At the MACE-MPA-0 (machine-learned potential) level, AlIn2P2As (space group P3m1) (P = 2 GPa) shows an average volume per atom of 25 Å^3/atom.
According to rigid-ion Morse (force field), ordered Ba0.5Sr0.5Zr0.5Ti0.5O3 (space group Pmm2) (remark: doubtful) has an average volume per atom of 13 Å^3/atom.
At the GGA-PBE level, ordered CdSe0.5Te0.5 (space group P-6m2) (P = 1.5 GPa) shows an average volume per atom of 26 Å^3/atom.
According to GGA-PBEsol, rock-salt stannous selenide ((001) biaxial strain, ε = +0.8%) has an average volume per atom of 27 Å^3/atom. Experimentally, unstrained SnSe (Fm-3m) has a volume of 27.27 Å³/atom (diffraction).